According to GLLB-SC, HgZn2CdSSe3 [Cm] (+0.75% biaxial strain in the (001) plane) has a theoretical band gap of 1.0 eV. At the PBEsol+DMFT level, monoclinic GeCu2O4 [C2/c, no. 15] (under uniaxial strain of +2.4% in the [100] direction) shows a theoretical band gap of 3.6 eV. According to PBE0, rhombohedral Rb2O (rubidium monoxide) [R-3m, no. 166] has a theoretical band gap of 1.9 eV. According to evGW0@r2SCAN, monoclinic Bi2TaNbO8 [P2, no. 3] has a theoretical band gap of 3.6 eV. According to HSE06, Ta2Nb3W [R-3m] has a theoretical band gap of 0.0 eV. At the rev-vdW-DF2 level, orthorhombic Sr2CoIrIn4 [Amm2, no. 38] shows a theoretical band gap of 0.0 eV. At the r2SCAN+rVV10 level, tetragonal CuAgHgSiTe4 [I-4, no. 82] shows a theoretical band gap of 0.2 eV. According to HSE06, tetragonal BaMgAsBr [P4/nmm, no. 129] has a theoretical band gap of 1.8 eV. At the WC level, Cs2CaCd2S4 [C2/m] (on the lattice of Cs2CaCd2Se4) shows a theoretical band gap of 1.8 eV. According to HISS, rhombohedral Rb3MoO3F3 [R3, no. 146] has a theoretical band gap of 6.6 eV. According to r2SCAN0, trigonal B3PAsSb [P3m1, no. 156] ((0001) biaxial strain, ε = -1.5%) has a theoretical band gap of 1.7 eV. According to HISS, tetragonal Y2PtAu [P4/mmm, no. 123] (constrained to the Ca2PtAu lattice) has a theoretical band gap of 0.0 eV. At the HSE06 level, triclinic Cu2HgBrCl2I [P1, no. 1] (+1.6% (001) biaxial strain, out-of-plane dimension fixed) shows a theoretical band gap of 1.7 eV. At the HSE06 level, orthorhombic ordered CdSe0.25S0.75 [Amm2, no. 38] shows a theoretical band gap of 2.0 eV. According to HSE06, orthorhombic AgGaSn [Fmmm, no. 69] has a theoretical band gap of 0.0 eV. According to LDA, GaBr2 [C2/m] has a theoretical band gap of 2.3 eV. At the PBEsol+SOC level, CrB-type yttrium monosilicide ((100) biaxial strain, ε = +3%) shows a theoretical band gap of 0.0 eV. As measured, unstrained YSi (Cmcm) has a band gap of 0 eV (metallic, no gap). According to GGA-PBEsol, monoclinic CrCu4 [C2/m, no. 12] has a theoretical band gap of 0.0 eV. At the DD-RSH-CAM level, trigonal ScAl3Ga2N6 [P3m1, no. 156] shows a theoretical band gap of 4.9 eV. At the HSE06 level, orthorhombic ordered W0.5Mo0.5 [Cmme, no. 67] shows a theoretical band gap of 0.0 eV. According to HSE06, tetragonal K5PS [P4/mmm, no. 123] has a theoretical band gap of 1.3 eV. At the GW (G0W0 from r2SCAN) level, trigonal B6P2AsSb3 [P3m1, no. 156] shows a theoretical band gap of 0.9 eV. According to LAK, InAlN2 [P3m1] has a theoretical band gap of 1.7 eV. Experimentally, Al0.5In0.5N (alloy, wurtzite, P63mc) has an optical gap of 2.56 eV (film, sputtered on sapphire, degenerate n-type 10^20-10^21 cm-3, Burstein-Moss shifted). According to OFR2, L21 ZrPd2In has a theoretical band gap of 0.0 eV. In experiments on it, the band gap is 0 eV (Heusler, a metal, no gap). According to HSE06, AuZn5 [P-62m] (-0.5% biaxial strain in the (0001) plane) has a theoretical band gap of 0.0 eV. At the rVV10 level, monoclinic Hf2TaNbS4Se4 [C2/m, no. 12] shows a theoretical band gap of 0.0 eV. According to BEEF-vdW, orthorhombic FeNiSi8 [Cmmm, no. 65] has a theoretical band gap of 0.0 eV. At the HSE06 level, TaWMoAs3 [R3] (on the lattice of TaWMoP3) shows a theoretical band gap of 0.0 eV. At the r²SCAN level, orthorhombic Fr2NaTl3Cl6 [Amm2, no. 38] shows a theoretical band gap of 3.4 eV. At the HSE06 level, chalcopyrite magnesium silicon arsenide [I-42d, no. 122] (external pressure of 0.5 GPa) shows a theoretical band gap of 1.8 eV. Measurements on MgSiAs2 (I-42d) at ambient pressure find a band gap of 1.83 eV. At the PBEsol+SOC level, rhombohedral LaAuSi2 [R-3m, no. 166] (constrained to the LaRhSi2 lattice) shows a theoretical band gap of 0.0 eV. At the CAM-B3LYP level, monoclinic InCl2I [C2/m, no. 12] shows a theoretical band gap of 6.3 eV.